DFT results

When O4SiSn [#65] is calculated with r2SCAN meta-GGA, the formation energy is -2.27 eV/atom.

We ran DFT-LDA on TiVS3Se [P3m1] (remark: doubtful: it includes the strain energy of another functional's geometry) and found that its formation energy is -1.09 eV/atom.

We ran DFT (PBE) on NaAgO [R3m] and found that its formation energy is -0.53 eV/atom.

When Au2BiSn [#187] is calculated with DFT (PBE), the formation energy is -0.02 eV/atom.

We ran rev-vdW-DF2 on Al2Sn [#139] (remark: doubtful: it relaxed to a cell whose proportions differ from the given one's by over 8%) and found that its formation energy is 0.17 eV/atom.

When tetragonal InTe [I4/mcm] is calculated with SevenNet-0 (machine-learned potential), the formation energy is -0.32 eV/atom. In the lab, InTe (I4/mcm) shows a formation enthalpy of -71.2 kJ/mol (298.15 K, direct synthesis in a calorimetric bomb).

We ran DFT-LDA on BaMg2Pb [#123] (remark: doubtful: it includes the strain energy of another functional's geometry) and found that its formation energy is -0.11 eV/atom.

When C2Mo3N2Zr [#164] is calculated with PET-OMAD-S (machine-learned potential), the formation energy is -0.35 eV/atom.

When WSiC2 [P63mc] is calculated with DFT-LDA, the formation energy is 0.30 eV/atom.

We ran r2SCAN+SOC on PbS2Sn [#74] (remark: doubtful: it includes the strain energy of another functional's geometry) and found that its formation energy is -0.48 eV/atom.

When Se4VZr [#123] is calculated with DFT (PBE) (remark: doubtful: it includes the strain energy of another functional's geometry), the formation energy is -0.71 eV/atom.

We ran DFT (PBEsol) on Mg3Cd2ZnSe6 [P1] (P1 order with 50% unlike pairs) and found that its formation energy is -0.90 eV/atom.